Compound	Symmetry	Case	Method	Remark	Result	measured
HfVO4	Cmmm	+1.6% uniaxial strain along [100], other dimensions held	PBEsol	-	density of states within about 0.2 eV of the Fermi level 0.600 states/eV per atom; spin polarisation near the Fermi level 100 %; largest spin moment on one atom 1.026 μB; uniaxial stress, positive in tension 6.833 GPa	-
SnSiSSe3	-	sheet, +1.2% biaxial strain in its plane	r2SCAN	doubtful	electron affinity 5.67 eV	-
tetragonal In3PAs2	I-4m2	-1.5% biaxial strain in the (001) plane	GFN1-xTB (tight binding)	-	energy relative to the unstrained cell 2.191 meV/atom; mean in-plane stress, positive in tension -0.864 GPa	-
orthorhombic InAuS	Cmme	-	LDA	doubtful	lattice constant c 5.084 Å	-
FeSi-type CoSi	-	-	r2SCAN	-	bulk modulus 247 GPa	bulk modulus 207 GPa
monoclinic Mn4CrB3O10	Cm	-	r2SCAN	-	calculated gap between filled and empty bands at the mesh's k-points, which can be wider than the band gap (0 if under 0.1 eV) 1.24 eV	-
CaNi5	P6/mmm	-	PBEsol	-	volume 13.2 Å³ per atom	-
HfNbO4	P-4m2	-1% biaxial strain in the (001) plane	PET-MAD-S 1.6 (machine-learned potential)	-	energy relative to the unstrained cell 3.953 meV/atom; mean in-plane stress, positive in tension -5.966 GPa	-
monoclinic TiNbMo2	C2/m	+4.5% shear strain between [001] and [010]	PBE	without LO-TO splitting	highest zone-center phonon 253 cm⁻¹	-
tetragonal Ba3ZnP2S	P4/mmm	at 1 GPa	PBE	without LO-TO splitting	highest zone-center phonon 412 cm⁻¹	-
rock-salt HfN	-	-	PBEsol	-	elastic constant C44 122.7 GPa; Poisson's ratio (Hill average) 0.259; longitudinal speed of sound in a polycrystal 6.062 km/s; transverse speed of sound in a polycrystal 3.458 km/s; elastic Debye temperature 509.7 K	C44 150 GPa (295 K, neutron scattering), Poisson's ratio 0.25 (cubic), Debye temperature 291 K (NaCl type, 298 K, diffraction, X-ray Debye-Waller factors)
LaScAl2O6	I-42m	-	PBEsol	-	hole mass (harmonic mean over directions) 1.026 m_e	-
GeTe	-	nanosheet	PBE	-	electron affinity 3.37 eV	-
orthorhombic NbHf2MoC4	Cmm2	on the lattice of NbW2MoC4	PBE	-	calculated band gap 0.00 eV	-
rhombohedral ordered Mg0.5Zn0.5O	R3m	-	PBEsol	-	density 4.270 g/cm³; mean distance to the nearest neighbour 1.969 Å; lattice constant a 3.232 Å; lattice constant c 15.70 Å; mean distance from the O site to its 4 nearest neighbours 1.974 Å	-
rhombohedral RuCo2TiSi4	R-3m	on the lattice of RuCo2NiSi4	PBE	-	mean distance to the nearest neighbour 2.377 Å; mean distance from the Ti site to its 8 nearest neighbours 2.483 Å	-
zinc-blende GaAs	F-43m	-2% biaxial strain in the (110) plane	GFN1-xTB (tight binding)	-	lowest optical phonon at the zone centre (negative if imaginary) 216.6 cm⁻¹	-
rhombohedral ordered Cd0.5Zn0.5Se	R3m	+3% biaxial strain in the (0001) plane	SevenNet-l3i5 (machine-learned potential)	-	lowest optical phonon at the zone centre (negative if imaginary) 44.73 cm⁻¹	-
monoclinic Fe2InP	P21	-2.4% biaxial strain in the (100) plane	LAK	-	density of states within about 0.2 eV of the Fermi level 0.380 states/eV per atom; spin polarisation near the Fermi level -18.23 %; largest spin moment on one atom 2.426 μB	-
rhombohedral ZrV4Ni5Sn5	R3m	-	PBE	-	volume 17.3 Å³ per atom	-
Co3Pt3Cu6B5	P-62m	-	PBE	-	formation energy 0.04 eV per atom	-
trigonal ordered Ga0.25Al0.75N	P3m1	-0.8% uniaxial strain along [0001]	LAK	-	energy relative to the unstrained cell 0.976 meV/atom; uniaxial stress, positive in tension -3.044 GPa	-
tetragonal Re4Ag	I4/mmm	-	SevenNet-l3i5 (machine-learned potential)	-	elastic constant C44 57.11 GPa	-
orthorhombic ordered In0.5Al0.5P0.5Sb0.5	Pmm2	-3% uniaxial strain along [001], other dimensions held	LDA	without LO-TO splitting	highest zone-center phonon 391 cm⁻¹	-